Pd (Fm-3m); DFT (PBEsol); V/N: 14.5 Å^3/atom [observed: volume = 14.71 Å³/atom (diffraction)]
α-wolfram(311) slab, t_film = 5.8 Å; DFT (PBE); density of states within about 0.2 eV of the Fermi energy: 0.912 states/eV per atom
Zr2TaC3(10-10) slab (P-3m1, no. 164), t_film = 5.6 Å; r2SCAN meta-GGA; average distance from each atom to its closest neighbor: 2.110 Å; film thickness measured between the outermost atomic centers: 4.305 Å; shortest interatomic contact: 2.044 Å
molybdenum monophosphide (P6_3/mmc, no. 194); DFT (PBEsol); unit-cell edge length a: 3.204 Å; lattice parameter c: 12.74 Å
ordered Sc0.5Al0.5N, thin (11-20)-oriented layer, ~9 Å thick ({110} of the parent cubic lattice), outermost Al replaced by Ga; DFT (PBE); CBM depth below vacuum: 2.89 eV
ordered Hg0.5Zn0.5S0.5Se0.5 (P3m1, no. 156), neutral Hg vacancy (next to 3 S and 1 Se), periodic cell with 32 atoms; DFT (PBEsol); calculated max. energy gap near EF: 0.404 eV; calculated HOMO-LUMO gap: 0.000 eV
cubic perovskite barium zirconium oxide, Sb substituting for Zr, sublattice concentration 1/7; DFT (PBE); calculated max. energy gap near EF: 2.260 eV; calculated HOMO-LUMO gap: 0.317 eV [observed: undoped BaZrO3 (cubic perovskite, Pm-3m): band gap = 4.8 eV (powder, UV-visible spectroscopy)]
TiIrO4 (Cmmm), (100) surface, 12.8 Å film; DFT (PBEsol); E_vac − EF: 5.94 eV